Simulation summary

formula  space group  case  theory  remark  computed energy gap [eV]  experiment
Bi2P2Te3  R-3m, rhombohedral  with the lattice vectors of Bi2P2Se3  DFT-PBEsol  -  0.0  -
wurtzite GaN  P63mc, hexagonal  (0001) plane strained biaxially by +1.5%, remaining dimensions unchanged  vdW-DF2  -  1.0  unstrained GaN (P63mc): band gap = 3.4 eV (bulk)
TaWCrC  P-3m1  +2.4% uniaxial strain along [0001], other dimensions held  vdW-DF-cx  -  0.0  -
Li7Sn2  Cmmm, orthorhombic  -  DFT-r2SCAN  -  0.0  -
LaTeCl  P4/nmm  -3.6% uniaxial strain along [110], other dimensions held  PBE0  -  1.6  -
hcp Mg  -  +2% (0001) biaxial strain  DFT-r2SCAN  -  0.0  unstrained Mg (P63/mmc): band gap = 0 eV (a metal, no gap)
SnGe3Te4  C2/m, monoclinic  under uniaxial strain of -0.8% in the [001] direction  DFT-PBEsol  doubtful: the gap is so narrow that the bands may be crossed or inverted  0.1  -
SrZrO3  P4mm  -  HSE06@PBE  -  5.3  -